PBEsol run on MgY₂O₄ (Cmcm, #63) finished: cell volume per atom = 13 Å3/atom
SevenNet-l3i5 (machine-learned potential) run on K₂LaBiS₄ (P2/m, #10) finished: cell volume per atom = 29 Å3/atom
PET-OMAD-S (machine-learned potential) run on Cs₃Br₂Cl (Cmcm, #63) finished: cell volume per atom = 44 Å3/atom
PET-OMat-S (machine-learned potential) run on CeCoGe₃ (I4mm, #107), -0.5% uniaxial strain parallel to [100] finished: cell volume per atom = 18 Å3/atom [observed: unstrained CeCoGe3 (I4mm): volume 18.34 Å³/atom (diffraction)]
r2SCAN run on wurtzite magnesium telluride finished: cell volume per atom = 34 Å3/atom [observed: volume 32.42 Å³/atom (diffraction)]
SCAN+rVV10 run on Rb₂ZnCl₂Br₂ (I4/mmm, #139) finished: cell volume per atom = 29 Å3/atom
PBEsol run on Ta₂WCB₂ (Amm2, #38) finished: cell volume per atom = 12 Å3/atom
r2SCAN run on In₂BNP₂ (Cm, #8) finished: cell volume per atom = 17 Å3/atom
SCAN+rVV10 run on carborundum (Cmmm, #65) finished: cell volume per atom = 14 Å3/atom [observed: SiC (27-layer polytype, R3m): volume 10.34 Å³/atom (diffraction)]
r2SCAN run on Fe2Pt2Ga (C2/m) finished: cell volume per atom = 14 Å3/atom
r2SCAN run on MgScAu₂Si₂ (P-6m2, #187) finished: cell volume per atom = 17 Å3/atom
PBEsol run on Cs₂La₂ZnCdSe₆ (Amm2, #38) finished: cell volume per atom = 32 Å3/atom
r2SCAN+rVV10 run on BaVNiSb2 (I-4m2) finished: cell volume per atom = 25 Å3/atom
rVV10 run on Si4GeSn3 (Pmm2), +0.8% biaxial strain in the (010) plane finished: cell volume per atom = 27 Å3/atom
PET-OMAD-S (machine-learned potential) run on Sc₃As₂Se (Immm, #71) finished: cell volume per atom = 20 Å3/atom
r2SCAN run on Zn₂GeSiN₄ (I-4, #82), (001) biaxial strain, ε = -1% finished: cell volume per atom = 11 Å3/atom